PBEsol predicts that Rb4H4TeSSe2 (space group Cm) has a softest optical mode frequency at q = 0 (negative if unstable) of 22.74 1/cm, a relative permittivity εr (electronic contribution, averaged over directions) of 3.258 and a directionally averaged long-wavelength refractive index of 1.805.
GW (G0W0@HSE06) gives Hf3Sr2O8 (space group C2/m) a computed band-gap energy of 6.61 eV.
HSE06 predicts that Na2KBN2 (space group I4/mmm) has a cell volume per atom of 15.3 A^3/atom.
PET-OMAD-S (machine-learned potential) predicts that LaAuSn (space group F-43m) has a longitudinal acoustic velocity (polycrystalline average) of 3.332 km s⁻¹, a shear sound speed (polycrystalline) of 1.517 km s⁻¹ and an elastic-constant Debye temperature TD of 169.0 K.
PBEsol predicts that BaAu2SnSe4 (space group I222) has an effective mass of electrons of 0.43 mₑ.
vdW-DF3-opt2 predicts that BaZn3In (space group I4mm) has an electronic DOS in a window of about ±0.2 eV centered on the Fermi energy of 0.619 states/eV per atom.
PBEsol gives InAl3P2Sb2 (space group Cm) a cell volume per atom of 25.6 A^3/atom.
PBEsol predicts that SnC6Si (space group P3m1) has a bulk modulus of 210 GPa.
PBEsol predicts that A15 Nb3Sb (under biaxial strain of +1.2% in the (110) plane) has an electronic DOS in a window of about ±0.2 eV centered on the Fermi energy of 0.593 states/eV per atom, an energy relative to the unstrained structure of 4.915 meV atom⁻¹ and an avg. in-plane stress (+ = tension) of 3.598 GPa.
PBEsol+D3(BJ) predicts that SiP (space group R-3m) has a cell volume per atom of 18.7 A^3/atom. When SiP (Cmc21) is measured, the volume is 20.64 Å³/atom (293 K, diffraction).
r2SCAN gives ZnCd2Mg3Se6 (space group P3m1) (remark: doubtful) a phonon thermal conductivity along the c-axis at 300 K of 3.528 W/m·K.
MACE-MPA-0 (machine-learned potential) predicts that HfZr2Ru3 (space group P4/mmm) (-1.5% uniaxial strain along [001]) has an energy relative to the unstrained structure of 3.514 meV atom⁻¹ and a uniaxial tensile stress (negative in compression) of -4.339 GPa.
AM05 gives Zn7S3Te4 (space group Imm2) a computed band-gap energy of 0.60 eV.
BLYP+D3(BJ) gives In2CdTeSSe2 (space group P1) a direction-averaged hole mass mh (harmonic mean) of 0.204 mₑ.
PET-OMat-S (machine-learned potential) gives VNbHf4C6 (space group C2/m) a softest optical mode frequency at q = 0 (negative if unstable) of 101.9 1/cm.
PBEsol predicts that Zr3MgN (space group Pm-3m) has a cell volume per atom of 18.0 A^3/atom.
PBEsol gives HgZn3Te2S2 (space group Cm) a cell volume per atom of 24.8 A^3/atom.
MS-B86bl predicts that LuPd2Ag (space group C2/m) has an electronic DOS in a window of about ±0.4 eV centered on the Fermi energy of 0.367 states/eV per atom.
r2SCAN predicts that SnMgAs2 (space group Pna21) has a computed band-gap energy of 1.07 eV.
r2SCAN-L gives Pb2SSe (space group I41/amd) (at 2 GPa) a computed band-gap energy of 0.57 eV. As measured, PbS0.5Se0.5 (alloy, Fm-3m) at ambient pressure has a band gap of 0.33 eV (300 K).
MACE-MPA-0 (machine-learned potential) predicts that Cs3PS3 (space group R3m) has a cell volume per atom of 35.9 A^3/atom.
BEEF-vdW predicts that Pb4SnSSe4 (space group R3m) has a cell volume per atom of 29.9 A^3/atom.
TASK gives PtPd2MnO6 (space group Cmmm) (under biaxial strain of +0.75% in the (001) plane) a magnetization M of 0.47 μB/atom.
r2SCAN+D3(BJ) gives V2S5 (space group P21/m) (+0.5% biaxial strain in the (001) plane) a softest optical mode frequency at q = 0 (negative if unstable) of 66.14 1/cm.